We ran PET-OMat-S (machine-learned potential) on HgSeSi in P21/m, No. 11 (remark: doubtful: it relaxed to a cell whose proportions differ from the given one's by over 8%; without LO-TO splitting) and found that its highest optical phonon frequency at Γ is 263 cm⁻¹.

We ran MACE-MPA-0 (machine-learned potential) on cubic F3Ti and found that its volume is 15.5 Å3/atom. Experimentally, F3Ti (R-3c) has a volume of 14.53 Å³/atom (diffraction).

When the Gd-Zn-Ga compound Gd9ZnGa2 in Cmmm, No. 65 is calculated with DFT (PBEsol), the vL (polycrystal) is 2.967 km s⁻¹, the aggregate shear-wave velocity VS is 1.705 km s⁻¹ and the Debye temperature (elastic) is 188.6 K.

We ran SevenNet-l3i5 (machine-learned potential) on the Pt-Al compound PtAl3 in P63/mmc, No. 194 and found that its heat of formation is -0.62 eV/atom.

When CsGeH in P21/m is calculated with HSE06 hybrid DFT, the calculated Eg is 0.94 eV.

We ran r2SCAN meta-GGA on Mo2N4Na8O3S in P1, No. 1 (at 5 GPa) and found that its cell parameter a is 5.978 angstrom, its lattice parameter b is 5.954 angstrom, its lattice constant c is 8.401 angstrom, its D_calc is 3.230 g cm⁻³, its ⟨dNN⟩ is 2.043 angstrom and its minimum first-shell distance around O is 1.854 angstrom.

When Ag2AlCu2Ga2InSe4Te4 in C2, No. 5 (+2% biaxial strain parallel to (100)) is calculated with TPSSh, the calculated minimum direct band gap is 0.942 eV.

When the Ti-Zn-Sn compound Ti6ZnSn in P4/mmm, No. 123 (-1.5% biaxial strain parallel to (001)) is calculated with SOGGA (remark: doubtful: the average over energy may be far from the value at the Fermi level itself, and can even change the other way), the mean density of states in a window of roughly ±0.2 eV centred on EF is 1.048 states/eV per atom.

We ran DFT (PBEsol) on Cr2MoVN4 in P3m1 (P3m1 order with 4% unlike pairs) and found that its mean density of states in a window of roughly ±0.4 eV centred on EF is 0.551 states/eV per atom and its relative energy taking the P-6m2 atomic ordering with 18% unlike-species pairs as zero is 9.727 meV/atom.

When the Sc-Rh-Zn-Al compound Sc2Rh4ZnAl in R-3m, No. 166 is calculated with rev-vdW-DF2, the calculated Eg is 0.00 eV.

When the Cr-Fe compound Cr2Fe in Cmcm, No. 63 is calculated with LDA (VWN) (remark: doubtful: it includes the strain energy of another functional's geometry), the E − E(Fmmm) is 39.10 meV/atom.

We ran DFT-LDA on the Ti-Co compound Ti2Co in I4/mmm, No. 139 and found that its mean density of states in a window of roughly ±0.2 eV centred on EF is 0.952 states/eV per atom, its average Fermi velocity is 2.586 10⁵ m/s and its maximum local spin moment is 0.000 Bohr magnetons.